DFT results

At the HSE06, with the vacuum from r2SCAN+rVV10 level, the (11-20) surface of HoAgTeS in P3m1 (remark: 4f levels left out) shows an ionization energy of the lowest-energy surface (HSE06) of 4.94 eV and a HSE06 electron affinity of 2.87 eV. According to r2SCAN+rVV10, β-BaZr(PO$_{4}$)$_{2}$ has a D$_{calc}$ of 3.88 g/cm³, a decomposition energy (negative if stable) of 9 meV per atom and a cohesive energy (E$_{coh}$) of 6.26 eV per atom. At the r2SCAN level, interstitial oxygen in Ba$_{6}$ZnHf(BO$_{3}$)$_{6}$ in R$\bar{3}$, no. 148 shows an E$_{b}$ of one added O atom of -0.78 eV, a volume change on inserting one O atom of 19.9 Å^3 and a net cell magnetic moment change ΔM for one added O atom of 0.00 μB. At the band alignment in G0W0 (on r2SCAN's bands) level, pyrochlore Cd$_{2}$Nb$_{2}$O$_{7}$(110) (remark: a learned potential puts a cut that couldn't be used 0.19 J/m² lower; the crystal distorts in a learned potential) shows an E$_{vac}$ − E$_{VBM}$ at the G0W0 level of 8.59 eV. According to r2SCAN+rVV10, α-SnO in P4/nmm has a formation enthalpy of -1.43 eV per atom. Experimentally, it has a formation enthalpy of -285.8 kJ/mol (298 K, Barin thermochemical tables). At the rev-vdW-DF2 level, NbSe$_{5}$(40$\bar{1}$) in C2/m, no. 12 shows a specific surface energy of 0.34 J m⁻². At the HSE06 level, Se$_{2}$O$_{5}$ in P2$_{1}$/c, no. 14 shows a calculated VBM–CBM gap of 4.68 eV. At the r2SCAN+rVV10 level, Zn2TeSe in P-4m2 shows a net spin moment of 0.00 μB per atom. At the r2SCAN level, Mg2SiSe4 in Pnma shows a formation enthalpy of -1.08 eV per atom. At the r2SCAN level, Zr$_{4}$AlN$_{2}$ in P6$_{3}$/mmc, no. 194 shows a D$_{calc}$ of 6.07 g/cm³, a decomposition energy (negative if stable) of 80 meV per atom, a cohesive energy (E$_{coh}$) of 6.39 eV per atom and a density of states at the Fermi energy of 0.57 per eV per atom. According to r2SCAN, the (111) surface of GdSn3 in Pm-3m (remark: on (111), O next to Gd, H to Gd and Sn) has a r²SCAN barrier height ΔE‡ for dissociating adsorbed H$_{2}$O of 1.01 eV, a r2SCAN activation energy for H$_{2}$O dissociation from the gas phase of 0.22 eV, a H$_{2}$O dissociated-state energy with the fragments next to each other (r2SCAN meta-GGA) of -0.31 eV and a r2SCAN saddle-point energy for H$_{2}$O dissociation of 0.223 eV. At the r2SCAN+rVV10 level, ZrTiAl(11$\bar{2}$0) in P6$_{3}$/mmc, no. 194 shows a specific surface energy of 2.13 J m⁻². At the r2SCAN level, LiPtGa$_{2}$ in Fm$\bar{3}$m, no. 225 shows an elastic shear modulus of 34 GPa and a Young's modulus of elasticity of 93 GPa. According to r2SCAN, Cu$_{2}$GaAlS$_{4}$ in I$\bar{4}$, no. 82 has a formation enthalpy of -0.84 eV per atom. At the r2SCAN level, a neutral N vacancy in Cr3GeN in P-421m shows a change in net spin moment caused by a single vacancy of 0.00 μB. According to r2SCAN+rVV10, NiCd$_{4}$Zn$_{3}$Sn$_{8}$Sb$_{16}$ in I$\bar{4}$, no. 82 has an elastic shear modulus of 19 GPa and a Young's modulus of elasticity of 51 GPa. At the r2SCAN level, LaTiN$_{2}$(001) in Pmmn, no. 59 (remark: on (001), with the saddle 0.99 eV below the gas) shows a r2SCAN activation energy for H$_{2}$O dissociation from the gas phase of 0.00 eV. At the the study of a defect (r2SCAN, against HSE06's band edges, with one trapped carrier's self-interaction removed) level, Sb on Ti's site in Zn2Ti3O8 in P4332 shows a formation energy of the defect with the Fermi level at mid-gap, under growth conditions that favour it of -0.77 eV and a formation energy of the defect on its preferred site (Fermi level at midgap, most favourable chemical potentials) of -0.77 eV. According to r2SCAN, Hf$_{2}$NbPb in P4$_{2}$/mmc, no. 131 has a D$_{calc}$ of 12.94 g/cm³, a decomposition energy (negative if stable) of 131 meV per atom, a cohesive energy (E$_{coh}$) of 5.48 eV per atom and a density of states at the Fermi energy of 1.22 per eV per atom. According to r2SCAN, Tl$_{3}$NbO$_{4}$ in Imm2, no. 44 has a calculated VBM–CBM gap of 2.85 eV. According to r2SCAN, Lu$_{31}$ScO$_{32}$(O$_{2}$)$_{16}$ in Cm, no. 8 has a D$_{calc}$ of 9.32 g/cm³, a decomposition energy (negative if stable) of 28 meV per atom and a cohesive energy (E$_{coh}$) of 6.53 eV per atom. At the r2SCAN+rVV10 level, RbAlI$_{3}$(100) in P2$_{1}$/c, no. 14 shows a specific surface energy of 0.13 J m⁻². According to r2SCAN, Cu$_{2}$MnTe$_{2}$ in P$\bar{3}$m1, no. 164 has a formation enthalpy of -0.18 eV per atom. According to r2SCAN, Fe$_{5}$Ni$_{7}$(312) in C2/m, no. 12 has a DFT-r2SCAN CO adsorption energy of -1.58 eV.